Calculated properties

crystal; symmetry; case; method; remark; theoretical band gap [eV]; lab value
antiperovskite Sr3SnO; Pm-3m; -; HSE06; -; 0.2; -
alpha-quartz SiO2; P3_121, trigonal; ε_biax = -2% in the (0001) plane; PBE; -; 5.8; unstrained SiO2 (quartz, P3121): band gap 9.0 eV (approximate)
CoAg2Al; P3m1, trigonal; NM calculation; LDA; -; 0.0; -
Ta2Nb3TiC6; Pm, monoclinic; -; r2SCAN; -; 0.0; -
SnSSe; Cm; -; HSE06@PBE; -; 1.4; SnSSe (alloy, P-3m1): band gap 1.59 eV (nanostructure, diffuse reflectance)
Sb2SeTe2; -; sheet, +1% uniaxial strain along a shortest lattice vector, other dimensions held; PBEsol; -; 0.7; -
In2GaP3; P3m1, trigonal; -; PBE; -; 0.4; -
ZrVN2; R-3m, rhombohedral; under an applied pressure of 4 GPa; PBEsol; -; 0.0; -
InGaSeTe; Cm; -1.5% biaxial strain in the (100) plane; MS2; -; 0.0; -
ordered W0.75Mo0.25Se2; P-6m2, hexagonal; -; optB88-vdW+U; -; 0.9; -
TiO2; P4_2/mnm, tetragonal; using the GeO2 cell parameters; LDA; -; 1.9; unstrained TiO2 (rutile, P42/mnm): band gap 3.0 eV (bulk)
alpha-LiAlO2; R-3m, rhombohedral; -; LDA; -; 6.4; -
Hf3Se5Te; -; sheet, -2.4% biaxial strain in its plane; PW91; -; 0.0; -
Ta3VS10; P4mm; at 4 GPa; r2SCAN; -; 0.0; -
MoSSe; P-3m1, trigonal; uniaxial strain ε = +3% along [0001]; GW (G0W0 from LDA); doubtful; 1.3; MoSSe (P3m1): band gap 1.96 eV (film, 1 layer, 13 K, scanning tunnelling spectroscopy)
ScBi2GaO6; R-3; -; r2SCAN; -; 3.1; -
Hg2BeSeTe2; I-4m2, tetragonal; -; HSE06; -; 0.6; -
ordered Hf0.25Ti0.75Si; Pmmm, orthorhombic; (001) in-plane biaxial strain of +4.5%, no out-of-plane cell relaxation; r2SCAN; -; 0.0; -
TiSiO4; P2_1, monoclinic; using the SiGeO4 cell parameters; r2SCAN; -; 4.8; -
Ge2Si3; Imm2; +0.5% uniaxial strain along [001]; GFN1-xTB (tight binding); -; 0.2; -
ordered Ga0.5Al0.5N; P3m1, trigonal; P3m1-type order, 50% pairs of dissimilar atoms; LDA; -; 2.7; -
Sr2ScTaO6; R-3; -; PBE0; -; 5.8; -
ordered BaZrSe1.5Te1.5; Amm2, orthorhombic; -; PBEsol; -; 0.0; -
AgIn3; I4/mmm, tetragonal; -; optB88-vdW; -; 0.0; -